Calculated properties

| Formula | Space group | Case | Functional | Remark | Result | experiment |
|---|---|---|---|---|---|---|
| 1T-SnS2 | - | (0001) plane strained biaxially by +1% | MACE-MPA-0+D3(BJ) (machine-learned potential) | without LO-TO splitting | top zone-centre optical mode 313 cm^-1 | unstrained SnS2 (P-3m1): highest zone-centre phonon 339 cm⁻¹ (single crystal, room-temperature far-infrared reflectivity) |
| hexagonal WC | P-6m2 | - | DFT-PBE | - | average volume per atom 10.4 Å^3/atom | volume 10.32 Å³/atom (diffraction) |
| Cu3TeS3Cl | R3m | - | GW (G0W0 from PBEsol) | - | calculated electronic band gap 1.20 eV | - |
| Si3GeSn2 | Imm2 | +2% uniaxial deformation along [010] | DFT-PBEsol | - | lattice constant a 4.114 Å; lattice parameter b 4.217 Å; lattice parameter c 17.41 Å; density 4.336 g/cm3; mean NN distance 2.505 Å; distance from silicon to the closest atom in its first coordination shell 2.416 Å | - |